Calculated properties

* CoNi4Cu5 (P-6m2), -3% biaxial strain in the (0001) plane: PBEsol average volume per atom 10 A^3/atom
* TaSbO5 (Pmmm): PBEsol+U average volume per atom 14 A^3/atom
* Sr$_2$CoVO$_6$ (#123), at p = 8 GPa: PBEsol average volume per atom 10 A^3/atom
* SrO$_2$ (#139): revPBE average volume per atom 15 A^3/atom [experiment: volume 13.76 Å³/atom (diffraction)]
* WO$_3$ (#113): PBEsol average volume per atom 14 A^3/atom [experiment: WO3 (P21/c): volume 13.22 Å³/atom (diffraction)]
* Ru11Ni (Pmm2): PBE average volume per atom 14 A^3/atom
* Au$_2$C$_3$I (#166): PBEsol average volume per atom 16 A^3/atom
* GeSi$_3$O$_8$ (#10): rigid-ion Morse (force field) average volume per atom 9 A^3/atom
* Cs2NiF6 (Fm-3m): CHGNet 0.3.0 (machine-learned potential) average volume per atom 21 A^3/atom
* AgCuSn (I4/mmm): PBEsol+D3(BJ) average volume per atom 17 A^3/atom
* LiGaSSe (#24): SevenNet-0 (machine-learned potential) average volume per atom 22 A^3/atom
* VRuO$_4$ (#65), (001) plane strained biaxially by +1%: PBE average volume per atom 10 A^3/atom
* InCd$_3$ (#221): r²SCAN average volume per atom 23 A^3/atom
* rocksalt RbCl (#225): PET-OMat-S (machine-learned potential) average volume per atom 38 A^3/atom [experiment: volume 35.60 Å³/atom (diffraction)]
* MnCoAlSi (#216), +0.75% uniaxial strain parallel to [111]: vdW-DF-C09 average volume per atom 11 A^3/atom
* Zn$_2$SeTe (#31): r²SCAN average volume per atom 26 A^3/atom
* TaMo$_5$ (#65), (001) plane strained biaxially by +1%: PBE average volume per atom 16 A^3/atom
* NbRu (#187): PBEsol average volume per atom 15 A^3/atom [experiment: NbRu (P4/mmm): volume 15.88 Å³/atom (diffraction)]
* CuSeO$_4$ (#63), +0.75% uniaxial strain parallel to [100]: PBEsol average volume per atom 12 A^3/atom
* cubic perovskite PbSnO$_3$ (#221): PBE average volume per atom 14 A^3/atom [experiment: PbSnO3 (Fd-3m): volume 15.39 Å³/atom (diffraction)]
* KLaSiS$_4$ (#11), -1.5% uniaxial strain parallel to [100]: r²SCAN average volume per atom 26 A^3/atom
* SiO$_2$ (#33), (001) plane strained biaxially by -1.5%: PET-MAD-S 1.6 (machine-learned potential) average volume per atom 14 A^3/atom [experiment: unstrained SiO2 (P3221): volume 12.56 Å³/atom (diffraction)]
* Al$_2$SeS (#187), (0001) plane strained biaxially by +1.5%: revPBE+D3(BJ) average volume per atom 22 A^3/atom
* ScBiO$_3$ (#161): r²SCAN average volume per atom 14 A^3/atom [experiment: ScBiO3 (C2): volume 13.73 Å³/atom (diffraction)]